Simulation summary

* AgTeS [P213]: r²SCAN, for the best-conducting or the mean polarisation E_pl of the lowest plasmon mode (best-conducting or average polarization) 17.64 eV
* GeSb2O6 [P312]: r2SCAN calculated density 6.16 g/cm³, decomposition energy ΔE_d (compound minus competing phases) 92 meV/atom, cohesive energy 4.40 eV atom⁻¹
* Mo2AlSi3 [P4mm]: r2SCAN E_f -0.41 eV atom⁻¹
* monoclinic SnClF [P21/m]: rev-vdW-DF2 calculated density 4.08 g/cm³
* orthorhombic Cs3VSe4 [Pnma]: r²SCAN+rVV10 calculated band gap E_g 1.72 eV
* orthorhombic As2O2S [P21212]: r²SCAN+rVV10 calculated density 3.80 g/cm³, cohesive energy 3.84 eV atom⁻¹
* triclinic RbNaP2O6 [P1]: r²SCAN+rVV10 E_f -2.44 eV atom⁻¹
* monoclinic Li2SnO3 [C2/c]: HSE06 calculated smallest direct gap 4.68 eV, calculated density 5.15 g/cm³, decomposition energy ΔE_d (compound minus competing phases) -42 meV/atom [lab value: Li2SnO3 (β, C2/c): density = 4.98 g/cm³ (single crystal, X-ray density, X-ray diffraction)]
* monoclinic BeCdSi2As4 [Pc]: r²SCAN+rVV10 net spin moment 0.00 Bohr magnetons per atom
* CsRuHgAs [Pmmn]: r2SCAN calculated density 7.05 g/cm³, cohesive energy 2.98 eV atom⁻¹, N(E_F) 0.604 per eV per atom
* CaAl2SiO6 [P21/c]: DD-r²SCANH DD-r²SCANH E_g(min. direct) − E_g(fundamental) 0.00 eV
* cubic Au3NbSe4 [P-43m]: r2SCAN net spin moment 0.00 Bohr magnetons per atom
* H5O2F [P21]: r²SCAN+rVV10 E_f -1.23 eV atom⁻¹
* rhombohedral Li2Ti2CO2 [R-3m]: r²SCAN+rVV10 flat-surface solar absorptance 49 %, plasmonic FOM (−Re ε/Im ε) at 633 nm 0.00, 633 nm reflectivity 41 %
* monoclinic TiPN3 [Cc]: r2SCAN (remark: without LO-TO splitting) maximum zone-center phonon frequency (no LO-TO splitting) 1173 1/cm
* tetragonal Ra2ZrSe4 [I4/mmm], gap: HSE06, wavelength: 589, thickness: 500: r²SCAN+rVV10 with independent particles and HSE06's gap polarization anisotropy of the absorption onset 0.93 eV, absorption coefficient at 589 nm 6.06 per μm, photovoltaic efficiency limit for an absorber thickness of 500 nm 24.6 %, ε_∞ (IPA) 7.37
* trigonal Rb2W4O13 [P-3], treated as non-magnetic: r2SCAN calculated density 6.57 g/cm³, cohesive energy 6.07 eV atom⁻¹
* NaBi5Te8 [C2/m], temperature: 300: Boltzmann equation in PET-MAD, on a structure that the potential relaxed and DFT didn't relative coherence contribution to the lattice thermal conductivity at 300 K (BTE, machine-learned potential) 25 %, four-phonon scattering fraction for heat-carrying phonons at 300 K (BTE, MLIP) 11 %, κ-weighted median phonon MFP (MLIP, BTE, 300 K) 11.7 nm
* cubic LiRhPdSn [F-43m]: r2SCAN net spin moment 0.00 Bohr magnetons per atom
* tetragonal LaFeN2 [I-42d]: r²SCAN+rVV10 electron DOS mass 5.08 mₑ, lightest principal electron mass 1.69 mₑ, heaviest principal electron mass 6.05 mₑ, interband spacing to the next-higher band at the electron band edge 0.59 eV, valence-band DOS effective mass 2.02 mₑ, lowest hole effective mass in any crystal direction 1.32 mₑ
* Al2Ge2O7 [C2/m]: HSE06 calculated smallest direct gap 5.79 eV, calculated density 4.41 g/cm³, decomposition energy ΔE_d (compound minus competing phases) 112 meV/atom
* LiBC2 [Cmcm]: r2SCAN E_f -0.30 eV atom⁻¹
* Zr2CSe MAX phase [P63/mmc]: r2SCAN calculated band gap E_g 0.00 eV [lab value: band gap = 0 eV (211 MAX phase, hexagonal, metallic, no gap)]
* Tl3BS3 [P21/m]: r²SCAN+rVV10 highest hole effective mass in any crystal direction 2.59 mₑ, vertical energy spacing from the valence band edge to the next band below 0.67 eV, minimum energy separation to the next conduction band for states near the CBM 0.36 eV, smallest separation ΔE_min to the next band for near-edge hole states 0.43 eV, electron DOS effective mass m*_DOS (limited) 0.63 mₑ